Computed values

[HSE] CN (Pnnm), -4.5% biaxial strain in the (010) plane, other dimensions held (remark: without LO-TO splitting): highest Γ-point phonon frequency = 1565 1/cm; vs experiment: unstrained CN (Pbca): highest zone-centre phonon 2340 cm⁻¹ (20 K, Raman spectroscopy)
[PET-MAD-S 1.6 (machine-learned potential)] orthorhombic In2Cu2B (Immm, No. 71): G_Hill = 11.74 GPa, Hill-averaged Young's modulus = 33.65 GPa, Hill-averaged Poisson ratio = 0.433, polycrystalline P-wave velocity = 3.525 km s⁻¹, S-wave velocity of the polycrystalline material = 1.210 km s⁻¹, θD from elastic constants = 165.3 K
[rSCAN] PbSnSeS (C2/m) (remark: doubtful: the gap is so narrow that the bands may be crossed or inverted): calculated band gap = 0.06 eV
[MS1] Pd5Sn (C2/m): formation enthalpy = -0.39 eV per atom
[vdW-DF-cx] rhombohedral Au3Sr2Ge (R-3m, No. 166): lowest ω_opt(Γ) (< 0 if imaginary) = 45.26 1/cm
[HISS] CaYIr4 (F-43m), +2% biaxial strain in the (001) plane (remark: doubtful: the cell isn't fully relaxed): average DOS within approximately ±0.2 eV of the Fermi level = 0.644 states/eV per atom, strain energy Es = 11.52 meV atom⁻¹, average in-plane stress (σxx + σyy)/2 (tensile > 0) = 5.401 GPa
[PET-OMat-S (machine-learned potential)] hexagonal SnAg5 (P-62m, No. 189), +1% biaxial strain in the (0001) plane: V/N = 19.0 Å³/atom
[PET-OMat-S (machine-learned potential)] orthorhombic ordered TiP0.25Sb0.75 (Cmmm, No. 65): formation enthalpy = -0.55 eV per atom